At the DFT-PBEsol level, ScGaAl2N4 in Pm (biaxially strained by +4.5% in the (010) plane) shows a static k value of 11.6.
According to DFT-PBE, rock-salt SnTe in Fm-3m (at 6 GPa) has a cell volume per atom of 29.1 Å³/atom. In the lab, SnTe (Fm-3m) at ambient pressure shows a volume of 31.55 Å³/atom (diffraction).
At the DFT-r2SCAN level, copper shows a calculated density of 9.220 g/cc, an average nearest-neighbor distance of 2.530 angstrom, an a-axis lattice constant of 3.577 angstrom and an average nearest-neighbor distance at the 12-coordinate Cu site of 2.530 angstrom. When it is measured, the density is 8.9 g/cm³ (fcc) and a = 3.615 Å (fcc).
According to DFT-PBEsol, Y2AgO4 in I4/mmm has a calculated density of 6.369 g/cc, an average nearest-neighbor distance of 2.155 angstrom, an a-axis lattice constant of 3.996 angstrom, a lattice constant c of 11.42 angstrom and an average nearest-neighbor distance at the 4-coordinate Ag site of 1.998 angstrom.
According to RPBE, Sb2Ti2O7 in Fd-3m (remark: doubtful: it includes the strain energy of another functional's geometry) has a formation energy per atom of -1.93 eV per atom.
At the DFT-PBE level, FePt3Pd2 in Pmmm shows a computed band gap Eg of 0.00 eV.
At the PBE+D3(BJ) level, InGaAlP3 in Cm (ordered Cm structure with 71% unlike-atom pairs) shows a computed band gap Eg of 1.46 eV.
At the rVV10 level, α-germanium selenide shows a bulk modulus B of 29 GPa. Experiment gives GeSe (Pnma) a bulk modulus of 37.9 GPa.